crystal & space group & case & theory & remark & result & experimental value \\
\hline
Al3NiPt & - & (11-20) surface slab, about 8 Å thick & r2SCAN meta-GGA & - & work function 4.8 eV & - \\
Al2BiGa5O12 & R3, #146 & - & DFT (PBE) & - & mean electron effective mass 0.47 m_e & - \\
GaSc2N3 & P-3m1, #164 & neutral nitrogen vacancy (next to 6 Sc), under -0.5% of biaxial strain in the (0001) plane ({111} on the underlying cubic axes), 24-atom cell, from the pure elements & DFT (PBEsol) & - & formation energy 4.3 eV & - \\
Ge2STe & Cm & (010) surface, 4.0 Å film & DFT (PBE) & - & calculated smallest direct gap 1.284 eV & - \\
MgAl & P2/m & (001) surface, 7.6 Å film & DFT (PBE) & doubtful & density of states within about 0.2 eV of the Fermi level 0.432 states/eV per atom & - \\
Cd2SSe(11-20) surface & P3m1, #156 & 4.3 Å film & HSEsol & - & ionization energy 6.7 eV & - \\
SiGeO4(100) surface & P21, #4 & 4.4 Å film & DFT (PBE) & - & mean distance to the nearest neighbour 1.670 Å; distance between the film's outermost nuclei 2.516 Å; shortest distance between two atoms 1.631 Å & - \\
caesium nickel chloride(11-20) surface & P63/mmc, #194 & 7.1 Å film & DFT (PBEsol) & - & calculated band gap 1.0 eV & bulk CsNiCl3 (P63/mmc): optical gap = 3.51 eV (powder, diffuse reflectance) \\